Simulation summary

monoclinic WO8P2 (P21/c) / r²SCAN / formation energy: -2.24 eV/atom
monoclinic Bi2Zr2O7 (bismuth zirconate) (P21) / HSE / calculated band gap: 4.36 eV; vs experimental value: Bi2Zr2O7 (defect fluorite, Fm-3m): band gap 2.27 eV (powder, UV-Vis-NIR diffuse reflectance)